We ran EAM (force field) on TaCu<sub>3</sub> [P6<sub>3</sub>/mmc, hexagonal] and found that its volume is 12.5 Å³ per atom.

We ran HISS on Ca3ZrTiRuO9 [Amm2] and found that its largest spin moment on one atom is 1.367 μB.

Measurements on unstrained RbUO3Cl (P21/m) find a volume of 20.88 Å³/atom (296 K, diffraction). We ran DFT-PBEsol on RbUO3Cl [P21/m] (+2% uniaxial strain along [100]) and found that its volume is 21.0 Å³ per atom.

When Rh<sub>2</sub>Pt<sub>5</sub> [C2/m, monoclinic] (uniaxial [100] strain of +2%, laterally clamped) is calculated with PET-OMAD-S (machine-learned potential), the energy relative to the unstrained cell is 6.694 meV/atom and the uniaxial stress, positive in tension is 7.213 GPa.

When ZrNi2Si2 [I4/mmm] (-1% biaxial strain in the (001) plane) is calculated with hybrid DFT (HSE06), the density of states within about 0.2 eV of the Fermi level is 0.376 states/eV per atom, the energy relative to the unstrained cell is 1.877 meV/atom and the mean in-plane stress, positive in tension is -2.365 GPa.

When Ba<sub>2</sub>UCoO<sub>6</sub> [Fm-3m, cubic] is calculated with DFT (r2SCAN), the volume is 14.5 Å³ per atom.

When LiSb3O4Cl2 [Amm2] is calculated with DFT-PBEsol, the transverse speed of sound in a polycrystal is 2.278 km/s and the elastic Debye temperature is 299.4 K.

As measured, unstrained InGaO3 (β-Ga2O3 type, C2/m) has a band gap of 3.3 eV (approximate). When InGaO<sub>3</sub> [P6<sub>1</sub>, hexagonal] (uniaxially strained by -3% along [0001]) is calculated with hybrid DFT (HSE06), the theoretical band gap is 3.65 eV.

We ran DFT-PBEsol on Si5S6 [C2/m] and found that its mean distance from the Si site to its 6 nearest neighbours is 2.482 Å.

When CoPd<sub>5</sub> [Amm2, orthorhombic] is calculated with DFT-PBEsol, the net moment is 0.65 μB per atom.

When CsTaBr<sub>6</sub> [C2/m, monoclinic] is calculated with DD-RSH-CAM, the theoretical band gap is 4.41 eV.

We ran AM05 on Sr<sub>2</sub>MgTe<sub>3</sub> [P-3m1, trigonal] (P3m1 ordering, 33% unlike pairs) (remark: doubtful: it includes the strain energy of another functional's geometry) and found that its energy relative to the P-3m1 order with 33% unlike pairs is 0.027 meV/atom.

When RaCaScSbO<sub>6</sub> [F-43m, cubic] is calculated with DFT-PBEsol, the theoretical band gap is 3.58 eV.

When černýite (Cu<sub>2</sub>CdSnS<sub>4</sub>) (uniaxial [100] strain of +1%, laterally clamped) is calculated with MACE-MPA-0+D3(BJ) (machine-learned potential), the energy relative to the unstrained cell is 0.569 meV/atom and the uniaxial stress, positive in tension is 0.870 GPa.

When Ti<sub>3</sub>Pd<sub>5</sub> [P4/mmm, tetragonal] (uniaxially strained by -1.2% along [100]) is calculated with HSE03, the volume is 15.3 Å³ per atom.

We ran r2SCAN+D3(BJ) on InSbS [C2/m, monoclinic] and found that its theoretical smallest direct gap is 1.588 eV.